| Crystal | Space group | Case | Method | Remark | Result | experimental value |
|---|---|---|---|---|---|---|
| Zn₂NI | Pnma | Br_I, sublattice concentration 1/8 | vdW-DF3-opt2 | - | calculated largest spacing between adjacent energy levels near the Fermi level 1.682 eV; calculated occupied-unoccupied gap 1.682 eV | - |
| chalcopyrite SnZnAs₂ | I-42d | Hf_Zn, sublattice concentration 1/8 | HSE06 | - | calculated largest spacing between adjacent energy levels near the Fermi level 0.741 eV; calculated occupied-unoccupied gap 0.000 eV | undoped SnZnAs2 (chalcopyrite, I-42d): band gap 0.73 eV (300 K) |
| WSrO₄ | C2/c | Sc_Sr, sublattice concentration 1/4 | r2SCAN | - | calculated largest spacing between adjacent energy levels near the Fermi level 3.442 eV; calculated occupied-unoccupied gap 0.085 eV | - |
| Sn₂GeSiO₈ | Imm2 | - | r²SCAN+rVV10 | - | calculated largest spacing between adjacent energy levels near the Fermi level 2.604 eV; calculated occupied-unoccupied gap 2.604 eV | - |
| AgFeI4 | I-4 | Se substituting for I, 25% Se | HSE06 | not the ground state | calculated largest spacing between adjacent energy levels near the Fermi level 0.368 eV; calculated occupied-unoccupied gap 0.000 eV; total spin moment per cell 4 Bohr magnetons; largest local magnetic moment (spin contribution) 3.685 Bohr magnetons | - |
| InScLa₂O₆ | P2₁/c | Zr_In, sublattice concentration 1/4 | PBEsol | - | calculated largest spacing between adjacent energy levels near the Fermi level 3.940 eV; calculated occupied-unoccupied gap 0.000 eV | - |
| low cristobalite (SiO₂) | - | C_Si, sublattice concentration 1/16 | DD-PBE0 | - | calculated largest spacing between adjacent energy levels near the Fermi level 10.45 eV; calculated occupied-unoccupied gap 10.45 eV | SiO2 (P3221): optical gap 8.5 eV (the onset of absorption, not the exciton's peak, at 80 K, by optical absorption, on a single crystal) |
| SnAlAgTe₄ | I-4 | Hg_Al, sublattice concentration 1/5 | HSE06 | - | calculated largest spacing between adjacent energy levels near the Fermi level 1.205 eV; calculated occupied-unoccupied gap 0.000 eV | - |